Crystal & Space group & Functional & Result & observed \\
\hline
NaAgO & I4/mmm & HSE & computed energy gap 2.4 eV & - \\
NaTlCa$_{2}$S$_{4}$ & Cmmm, no. 65 & r2SCAN+rVV10 & mean atomic volume 22 A^3/atom & - \\
Cs$_{2}$Ag$_{2}$ZrTe$_{4}$ & C222, no. 21 & HSE & mean atomic volume 38 A^3/atom & volume = 35.74 Å³/atom (diffraction) \\
NaAlS$_{2}$ & Pna2$_{1}$, no. 33 & r²SCAN & net magnetic moment μ 0.0 Bohr magnetons per atom & - \\